Within SevenNet-0 (machine-learned potential), Li2TaNbO6 in R-3 is found to have an elastic Debye temperature of 555.5 K.

Within DFT (LDA), a 2D form of MoReS2Se2 in No. 11 (2-layer-thick film) is found to have a density of states within about 0.2 eV of the Fermi level of 0.439 states/eV per atom.

Neutral interstitial H (H_i) in indium arsenide (InAs) in No. 156 (vs. pure elements, 36 atoms/cell) was studied in DFT-PBE (remark: doubtful), where its formation energy equals 1.13 eV.

Within DFT-PBE, zinc cadmium mercury sulfide (ZnCdHg2S4) in No. 111 is found to have a longitudinal speed of sound in a polycrystal of 3.724 km/s, a transverse speed of sound in a polycrystal of 1.815 km/s and an elastic Debye temperature of 208.0 K.

Within PET-OMat-S (machine-learned potential), Ga3AlB2AsSb5 in Cm is found to have a bulk modulus of 57 GPa.

Within DFT-PBE, the (110) NaCl-type LuSe surface (film thickness 7.8 Å) is found to have a density of states within about 0.2 eV of the Fermi level of 0.509 states/eV per atom.

Within hybrid DFT (HSE06), a 2D form of AsN4Sb3 (remark: doubtful) is found to have an electron affinity of 2.83 eV.

sodium lithium sulfide (Na3LiS4) in No. 187 was studied in SevenNet-l3i5 (machine-learned potential) (remark: without LO-TO splitting), where its highest zone-center phonon equals 435 cm-1.

Within AM05, a neutral Ta vacancy (11-fold site) in Ta5Ge3 in Fmmm (32-atom cell) is found to have a density of states within about 0.4 eV of the Fermi level of 0.364 states/eV per atom.

Measurements on GeS (Pnma) find an electron affinity of 4.11 eV (photoemission ionisation energy minus band gap). Within DFT (LDA), a 2D form of orthorhombic GeS (3-layer-thick film) is found to have an electron affinity of 3.96 eV.

Within DFT-PBEsol, yttrium rhodium silicide (YRh2Si2) in No. 139 is found to have a density of states within about 0.4 eV of the Fermi level of 0.422 states/eV per atom.

Within DFT-PBE, a substitutional Ni impurity at the Zn site (NiZn) in Zn-Al compound Zn2Al5 in No. 12 (1 out of 10) (remark: doubtful) is found to have a substitution energy of -0.87 eV.